HSE06 run on Sc6SnGeS4 (space group C2/m) (remark: doubtful: it includes the strain energy of another functional's geometry) finished: energy of mixing from Sc3GeS2 and Sc3SnS2 in the P-3m1 structure = 31.73 meV/atom
r2SCAN run on TiMoMn4 (space group F-43m), neutral Ti_Mo center, cell size N_atoms = 24 finished: density of states within about 0.4 eV of the Fermi level = 1.341 states/eV per atom
PBEsol run on CoSbS (space group P21/c) finished: volume = 16 Å³ per atom; vs expt.: CoSbS (Pmn21): volume = 17.15 Å³/atom (diffraction)
MACE-MPA-0 (machine-learned potential) run on SrAuP (space group P-6m2) finished: lowest optical phonon at the zone centre (negative if imaginary) = 45.73 cm⁻¹